Calculated properties

c-Si by DFT (LDA) => V/N 19.8 Å³/atom [lab value: volume = 20.02 Å³/atom (300 K, diffraction)]
Ga4Se3S [P3m1, #156] by PET-OMAD-S+D3(BJ) (machine-learned potential) => V/N 22.2 Å³/atom
YAlO3 [R-3c] by vdW-DF-cx => V/N 10.2 Å³/atom [lab value: YAlO3 (P63/mmc): volume = 12.34 Å³/atom (diffraction)]
wurtzite MgO [P6_3mc, #186], +0.75% biaxial strain in the (0001) plane by DFT (PBE) => V/N 12.2 Å³/atom [lab value: unstrained MgO (Fm-3m): volume = 9.34 Å³/atom (diffraction)]
Si3Ge2Sn [Imm2, #44], +1.2% biaxial strain in the (001) plane by DFT (PBEsol) => V/N 23.3 Å³/atom
CdV2O5 [Pmmn] by PBE+U => V/N 13.3 Å³/atom
Sb2Te3 [R-3m], -1.5% biaxial strain in the (0001) plane by r²SCAN+rVV10 => V/N 32.5 Å³/atom [lab value: unstrained Sb2Te3 (R-3m): volume = 31.97 Å³/atom (302 K, diffraction)]
Ca2SbI [P3m1, #156] by PET-OMat-S (machine-learned potential) => V/N 39.6 Å³/atom